PET-MAD run on Re7MnB16 (Pmma, #51), (001) face finished: E_ads(CO, molecular) (MLIP energies and geometries) = -2.67 eV
r2SCAN+rVV10 run on CaSnTe2 (P4/nmm) finished: theoretical E_gap = 0.6 eV
DFT (r2SCAN) run on Cs4NaSnWO3F9 (P2_1/m, #11) finished: ΔE vs. competing phases = 6 meV atom⁻¹
DFT (r2SCAN) run on lithium iodate (Pnma, #62), (210) face finished: surface energy σ = 0.4 J/m²
G0W0 with spin-orbit coupling run on ScAl3Te6 (P-31c) finished: theoretical E_gap = 2.6 eV
hybrid DFT (HSE06) run on monoclinic scandium(III) oxide finished: theoretical E_gap = 5.3 eV; vs experiment: Sc2O3 (cubic, Ia-3): band gap = 6.0 eV
DFT (r2SCAN) run on Mg4MnTaN6 (C2, #5) finished: K0 = 188 GPa
r2SCAN+rVV10 run on CsCuSnSe3 (C2/c, #15) finished: net spin moment = 0.0 μB/atom
hybrid DFT (HSE06) run on TlZn3RhSe5 (P3m1) (remark: with spin-orbit coupling) finished: ΔE vs. competing phases = 31 meV atom⁻¹
r2SCAN+U run on KMnW2O8 (P-1, #2) finished: K0 = 81 GPa
DFT (r2SCAN) run on CeCo3B2 (P6/mmm, #191) finished: ΔHf = -0.4 eV/atom
DFT (r2SCAN) run on CoGaAl (Pnma, #62), (212) face, non-spin-polarized finished: surface energy σ = 1.6 J/m²
r2SCAN+rVV10 run on ZrNi6In2Ga4 (P6/mmm, #191) finished: largest local moment = 0.10 μ_B, μ_0M_s = 0.03 T, absolute spin polarisation at the Fermi level = 6 %
DFT (r2SCAN) run on CsLa2AgSe4 (Cmcm, #63) finished: crystallographic density Dx = 5.45 g/cc, ΔE vs. competing phases = -8 meV atom⁻¹, cohesive energy of the solid = 4.52 eV/atom
DFT (r2SCAN) run on h-magnesium monoxide (P6_3/mmc, #194) finished: hole self-trapping energy = 0.36 eV, self-trapped hole level depth = 1.39 eV
r2SCAN+rVV10 run on KBa5Sc4Sn4 (P4/mmm, #123) finished: net spin moment = 0.2 μB/atom
a learned potential, harmonic, on a structure that the potential relaxed and DFT didn't run on SrHfSiO5 (C2/c, #15) finished: frequency of the softest zone-centre optic mode with a machine-learning interatomic potential (negative when imaginary) = 31 1/cm, ML-potential frequency of the top Gamma-point phonon excluding the LO shift = 980 1/cm, lowest phonon frequency at cell-doubling wavevectors from a machine-learning potential (negative if imaginary) = 19 1/cm, most negative phonon frequency (MLIP, 0 if no imaginary modes) = -25 1/cm, MLIP maximum phonon frequency = 1014 1/cm
r2SCAN+rVV10 run on GdSb11As12Te36 (Cm, #8) finished: mean atomic volume = 32 Å³ per atom
DFT (r2SCAN) run on rock-salt YAs (Fm-3m) finished: mean atomic volume = 25 Å³ per atom; vs experiment: volume = 24.21 Å³/atom (diffraction)
DFT (r2SCAN) run on YTiSi (P4/nmm, #129) finished: crystallographic density Dx = 4.41 g/cc, ΔE vs. competing phases = -34 meV atom⁻¹, cohesive energy of the solid = 5.23 eV/atom, density of states at the Fermi energy = 0.40 per eV per atom
DFT (r2SCAN) run on Ba3Ir7O18 (R-3m, #166) (remark: the magnetic order is undecided) finished: largest local moment = 0.22 μ_B, μ_0M_s = 0.08 T, absolute spin polarisation at the Fermi level = 92 %, energy advantage of parallel spin alignment over the best alternative arrangement = 1.9 meV per magnetic atom
DFT (r2SCAN) run on Ag20Bi3RuF32 (I-42m, #121) (remark: the magnetic order is undecided) finished: largest local moment = 1.94 μ_B, μ_0M_s = 0.04 T, energy advantage of parallel spin alignment over the best alternative arrangement = 0.0 meV per magnetic atom
DFT (r2SCAN) run on CuScGaO4 (P2/m, #10) finished: net spin moment = 0.0 μB/atom
DFT (r2SCAN) run on Ni2Sn5 (P-3m1) finished: K0 = 71 GPa
a fit to the RPA's screening (on r2SCAN's bands) run on strontium acetylide-I finished: inverse screening length = 1.32 Å⁻¹
hybrid DFT (HSE06) run on Ba2O(O2) (P4/nmm, #129) finished: theoretical min. direct gap = 3.20 eV, theoretical band gap with SOC = 2.82 eV
DFT (r2SCAN) run on yttrium disilicide (Cmcm, #63) finished: ΔHf = -0.5 eV/atom
hybrid DFT (HSE06) run on LiGdCd10O8S4 (P1, #1) finished: theoretical E_gap = 1.6 eV
RPBE run on Nb2Mo3Ni7P11S2 (P3m1, #156), (0001) face finished: energy of carbon adsorption with the revised Perdew–Burke–Ernzerhof (RPBE) functional = 4.17 eV, RPBE Ead(CH3) = 1.29 eV, DFT-RPBE adsorption energy of atomic carbon minus that of CH3 = 2.89 eV
a learned potential, on slabs that it relaxed and DFT didn't run on Ni2Fe3Te4 (C2/m, #12) finished: weighted surface energy ⟨γ⟩ from the Wulff construction (slabs optimised with an ML potential, not with DFT) = 0.46 J/m², relative area of the predominant {hkl} family on the equilibrium crystal shape (ECS), from MLIP-optimized slabs without DFT reoptimization = 36 %, equilibrium crystal shape (ECS) flatness (slabs relaxed by ML potential, not DFT) = 1.23, Wulff shape elongation (MLIP-relaxed slabs, no DFT relaxation) = 1.81, sphericity of the equilibrium crystal shape from slabs relaxed with a machine-learning potential rather than DFT = 0.84
DFT (r2SCAN) run on Tl4CaU3O12 (Im-3m, #229) finished: ΔHf = -2.6 eV/atom
DFT (r2SCAN) run on BaCu2GeSe2S2 (Ama2, #40) finished: net spin moment = 0.0 μB/atom